Computed values

PBEsol+SOC predicts that white tin (Sn) has a calculated energy band gap of 0.0 eV. In the lab, it shows a band gap of 0 eV (a metal, no gap).